Within Boltzmann equation in r²SCAN, orthorhombic SrSnO3 [Pnma] is found to have a relative coherence contribution to the lattice thermal conductivity at 300 K (BTE, r2SCAN) of 9.40 %, a ratio of κ$_{L}$ in the most conductive direction to that in the least conductive at 300 K (Boltzmann transport, r²SCAN) of 1.04, a worst-direction phonon thermal conductivity k$_{ph}$ at 300 K (Boltzmann transport, r2SCAN) of 4.81 W m⁻¹ K⁻¹, an average relative linewidth ⟨Γ/ω⟩ at 300 K from the r2SCAN phonon Boltzmann equation of 2.64 % and a κ$_{l}$,avg at T = 300 K (r²SCAN) of 4.93 W m⁻¹ K⁻¹. When it is measured, the thermal conductivity is 4.5 W/(m K) (polycrystal, 295 K). Y$_{2}$SnTe$_{4}$ [C2/m] was studied in r²SCAN+rVV10, where its shear modulus μ equals 18 GPa and its Young's modulus E equals 47 GPa. Sr$_{2}$CuGaO$_{3}$S [P4/nmm] was studied in r²SCAN, where its average volume per atom equals 14.7 A^3/atom. Within Boltzmann equation in r²SCAN, BaMn$_{2}$O$_{4}$ [P2$_{1}$/m] (remark: without scattering by spins) is found to have a ratio of κ$_{L}$ in the most conductive direction to that in the least conductive at 300 K (Boltzmann transport, r²SCAN) of 3.24, a lowest directional κ$_{L}$ at 300 K (r2SCAN) of 2.76 W m⁻¹ K⁻¹ and a κ$_{l}$,avg (300 K, phonon BTE, r2SCAN) of 4.94 W m⁻¹ K⁻¹. Mg5SeS4 [C2/m] was studied in r²SCAN, where its formation enthalpy equals -1.63 eV/atom. Li$_{2}$Ga$_{2}$SiS$_{6}$ [Fdd2] was studied in DD-r²SCANH with spin-orbit coupling, where its DD-r2SCANH minimum direct gap minus fundamental gap equals 0.10 eV. Within r²SCAN, Pd$_{6}$Si [Cmcm] is found to have an average interband ε$_{2}$ from 800 to 2500 nm of 49.3, an average C$_{abs}$/V of a small sphere in water (λ = 700–1350 nm) of 4.2 μm² per μm³ and an average C$_{abs}$/V of a small sphere in water (λ = 400–700 nm) of 16.2 μm² per μm³. Within HSE06 with spin-orbit coupling where it matters, at 300 K, AgCd3Cl8 [C2/m] (remark: without spin-orbit coupling) is found to have a HSE06 electron DOS mass of 1.78 mₑ. Within r²SCAN, the (110) surface of Rb$_{2}$PbO$_{3}$ [Cmc2$_{1}$] is found to have an ionization energy of 3.46 eV. Within DD-RSH-CAM with spin-orbit coupling, PbAl$_{2}$S$_{4}$ [I422] is found to have a computed E$_{gap}$ of 2.66 eV. Within r²SCAN, the (01$\bar{1}$5) surface of ScTiNi$_{2}$Sn$_{2}$ [R3m] (spin-restricted) is found to have a surface energy γ of 1.70 J m⁻². The (021) surface of CrB-type ZrAl [Cmcm] was studied in r²SCAN+rVV10, where its work function Φ equals 4.52 eV.